Computed values

[DFT (PBE)] tungsten trisulphide (space group P6/mmm, no. 191), under 8 GPa pressure: calculated band gap = 0.00 eV
[PBE0] vanadia (space group R-3m, no. 166): calculated band gap = 4.08 eV [lab value: V2O5 (Pmmn): band gap = 2.4 eV]
[HSE06@PBE] cesium indium molybdenum oxide (CsInMo2O8) (space group P-3m1, no. 164): calculated band gap = 6.00 eV
[LDA+U] SrTi2B2O7 (space group R32, no. 155): calculated band gap = 0.46 eV
[DFT (PBE)] TaNb2CN2 (space group Immm, no. 71): calculated band gap = 0.00 eV
[DFT (PBE)] α-quartz silicon dioxide (space group P3221, no. 154), under uniaxial strain of +1% in the [11-20] direction: calculated band gap = 5.82 eV [lab value: unstrained SiO2 (quartz, P3121): band gap = 9.0 eV (approximate)]
[DFT (PBEsol)] dinickel germanide (space group P63/mmc, no. 194), under uniaxial strain of +2% in the [0001] direction: calculated band gap = 0.00 eV
[HSE06@PBE] Mg2Zn2TeSe3 (space group Fmm2, no. 42), (001) biaxial strain, ε = +0.75%: calculated band gap = 2.37 eV
[PBEsol0] WS2 (space group P63/mmc), -0.8% biaxial strain in the (0001) plane: calculated band gap = 2.07 eV [lab value: unstrained WS2 (P63/mmc): band gap = 1.35 eV (indirect, bulk)]
[DFT (LDA)] In3GaSe3S (space group P3m1, no. 156), (0001) biaxial strain, ε = +1.5% (remark: doubtful: the gap is so narrow that the bands may be crossed or inverted): calculated band gap = 0.03 eV
[DFT (LDA)] Fe-Pt-Pd-Ni compound FePtPdNi (space group Pmmm, no. 47), (010) biaxial strain, ε = -0.75%: calculated band gap = 0.00 eV
[DFT (LDA)] strontium hafnium titanium oxide (Sr3HfTiO7) (space group I4mm, no. 107), (001) biaxial strain, ε = -1.2%: calculated band gap = 1.85 eV
[HSE06@PBE] cubic SrZrO3 (space group Pm-3m): calculated band gap = 5.17 eV
[HSEsol] BP (space group P63/mmc): calculated band gap = 0.36 eV [lab value: BP (F-43m): band gap = 2.0 eV (300 K)]
[HSE06@PBE] Al6Sb5As (space group Pm), -3% uniaxial strain along [100]: calculated band gap = 1.11 eV
[PBE+D3] Ga2B3N4Sb (space group R3m, no. 160): calculated band gap = 0.00 eV